Computed values

## SrMnSbF (P4/nmm)
HSE06 results
calculated direct gap Eg^dir: 1.55 eV

## Ti3SnO8 (P2)
HSE06 results
calculated direct gap Eg^dir: 4.22 eV
crystallographic density Dx: 5.12 g/cm3
energy relative to the most stable decomposition products: 40 meV atom⁻¹

## Mg2ZnTe3 (Cc)
HSEsol results
calculated direct gap Eg^dir: 2.86 eV
calculated band gap including spin-orbit coupling: 2.57 eV
crystallographic density Dx: 4.39 g/cm3
energy relative to the most stable decomposition products: 12 meV atom⁻¹

## B2S2O9 (C2)
HSE06+D3 results
calculated direct gap Eg^dir: 9.48 eV
crystallographic density Dx: 2.74 g/cm3
energy relative to the most stable decomposition products: -64 meV atom⁻¹

## α-Y2Si2O7
HSE06 results
calculated direct gap Eg^dir: 6.68 eV
calculated band gap including spin-orbit coupling: 6.54 eV

## KTiPSe5 (C2/m)
HSE06 results
calculated direct gap Eg^dir: 1.76 eV

## cubic perovskite BaZrO3
HSE06 results
calculated direct gap Eg^dir: 4.98 eV
calculated band gap including spin-orbit coupling: 4.68 eV
observed: smallest direct gap 4.89 eV (cubic perovskite, UV-visible transmittance), band gap 5.33 eV (cubic perovskite)

## LiGd2RuO6 (P21/c)
HSE06 results
calculated direct gap Eg^dir: 2.67 eV

## CaAg2S2 (P-3m1)
HSE06 results
calculated direct gap Eg^dir: 1.89 eV

## CaInO(BO3) (Pnma)
HSE06 results
calculated direct gap Eg^dir: 4.67 eV

## Hg3SiS2F6 (P-3m1)
HSE06 results
calculated direct gap Eg^dir: 4.80 eV

## KV3O7 (Pmmn)
HSE06 results
calculated direct gap Eg^dir: 1.60 eV

## perovskite NaMgH3
HSE06 results
calculated direct gap Eg^dir: 4.58 eV

## CaLa4Si3O13 (P6_3)
HSE06 results
calculated direct gap Eg^dir: 6.49 eV

## Ca3Al2N4 (C2/c)
r2SCAN results
calculated direct gap Eg^dir: 2.96 eV

## Ge3TeSe2 (P3m1)
HSE06+D3 results
calculated direct gap Eg^dir: 0.93 eV
crystallographic density Dx: 5.69 g/cm3
energy relative to the most stable decomposition products: 36 meV atom⁻¹

## NaZn4P3 (R-3m)
HSE06 results
calculated direct gap Eg^dir: 1.52 eV
crystallographic density Dx: 4.16 g/cm3
energy relative to the most stable decomposition products: -16 meV atom⁻¹

## BiScTe3 (R3m)
HSE06 results
calculated direct gap Eg^dir: 1.55 eV
crystallographic density Dx: 6.42 g/cm3
energy relative to the most stable decomposition products: 27 meV atom⁻¹

## Sm3AuO6 (P-1)
r²SCANh results
remark: 4f levels left out
calculated direct gap Eg^dir: 3.19 eV
calculated band gap including spin-orbit coupling: 3.15 eV

## ZnGaAlS4 (I-4)
HSE06 results
calculated direct gap Eg^dir: 4.13 eV

## TiGeO4 (Cmmm)
HSE06 results
calculated direct gap Eg^dir: 2.97 eV
calculated band gap including spin-orbit coupling: 2.97 eV
crystallographic density Dx: 5.20 g/cm3
energy relative to the most stable decomposition products: 24 meV atom⁻¹

## Sr3Ge2O7 (I4/mmm)
r²SCANh results
calculated direct gap Eg^dir: 3.91 eV
calculated band gap including spin-orbit coupling: 3.33 eV
crystallographic density Dx: 5.98 g/cm3
energy relative to the most stable decomposition products: 75 meV atom⁻¹

## Be2TeSe (I-42d)
HSE06 results
calculated direct gap Eg^dir: 2.95 eV

## ZnN2H4Te (P1), no spin
r²SCAN+D4 results
calculated direct gap Eg^dir: 2.84 eV